Ga6Se5S (P3m1), at 6 GPa by HSE06+D3(BJ) => calculated smallest direct gap 2.046 eV
SrGeTe2 (R-3m), fixed CaGeTe2 cell by SCAN0 => calculated smallest direct gap 2.902 eV
Ca4Mg2Sb3As (Cm), fixed Sr4Mg2Sb3As cell by HSE12s+SOC => calculated smallest direct gap 1.383 eV
Ge5Si3 (Pm), (001) in-plane biaxial strain of +1.2% by DFT-LDA (remark: doubtful: the gap is so narrow that the bands may be crossed or inverted) => calculated smallest direct gap 0.119 eV
Cd2ZrO4 (Pbam) by r2SCAN meta-GGA => calculated smallest direct gap 2.108 eV
zinc-blende aluminum nitride by DFT (PBEsol) => calculated smallest direct gap 4.075 eV [experimental value: AlN (F-43m): smallest direct gap 5.93 eV (film, spectroscopic ellipsometry)]
CdZn5Te6 (R3m) by DD-RSH-CAM => calculated smallest direct gap 2.199 eV
zirconium triselenide (P2_1/m), +3% (001) biaxial strain, out-of-plane dimension fixed by HSE06+D3(BJ) => calculated smallest direct gap 1.475 eV, energy relative to the unstrained cell 17.87 meV/atom, mean in-plane stress, positive in tension 3.954 GPa
ScZn3InO6 (R3m), at 2 GPa by SCAN+rVV10 => calculated smallest direct gap 1.762 eV
Zr2Sn2PtS10 (P-3m1) by DD-r2SCANH => calculated smallest direct gap 2.166 eV
Y2In2GaN5 (R-3m), -2.25% (10-10) biaxial strain, out-of-plane dimension fixed by GW (G0W0 from HSE06) => calculated smallest direct gap 2.758 eV
GeSi4C5 (I-4m2) by r2SCAN0 => calculated smallest direct gap 3.409 eV